Computed values

With r²SCAN+U, we obtain for TiMnSr₃O₇ [I4mm, no. 107] a volume per atom of 12.5 Å^3/atom.

With r2SCAN meta-GGA, we obtain for OsMnTa₂ [Fm-3m, no. 225] a volume per atom of 15.2 Å^3/atom.

Calculations on ZrZn₈Cu₁₆Si₇S₃₂ [Cm, no. 8] with r²SCANh yield a volume per atom of 18.2 Å^3/atom.

Experimentally, VIn2O5 (Pnma) has a volume of 11.62 Å³/atom (diffraction). Calculations on VIn₂O₅ [Pnma, no. 62] with HSE06 hybrid DFT yield a volume per atom of 11.6 Å^3/atom.

Calculations on Pt₄Ni₃W₂ [C2/m, no. 12] with r2SCAN meta-GGA yield a volume per atom of 13.7 Å^3/atom.

Calculations on L12 Ni₃Ge with DFT (PBEsol) yield a volume per atom of 10.9 Å^3/atom.

With r2SCAN meta-GGA, we obtain for CdEu₃O [Pm-3m, no. 221] a volume per atom of 25.6 Å^3/atom.

With r²SCAN+rVV10, we obtain for OsReTi₂ [Fm-3m, no. 225] a volume per atom of 14.7 Å^3/atom.

With r²SCAN+rVV10, we obtain for Hg₈ReAs₇P₈ [P1, no. 1] a volume per atom of 23.6 Å^3/atom.

With r2SCAN meta-GGA, we obtain for TiCeGe [P4/nmm, no. 129] a volume per atom of 22.7 Å^3/atom.

Calculations on Ga₇Mg₁₆Ag₈SbTe₃₂ [I-42m, no. 121] (spin-paired calculation) with HSEsol yield a volume per atom of 31.7 Å^3/atom.

Calculations on MoS7F48 [Im-3m] with rev-vdW-DF2 yield a volume per atom of 15.0 Å^3/atom.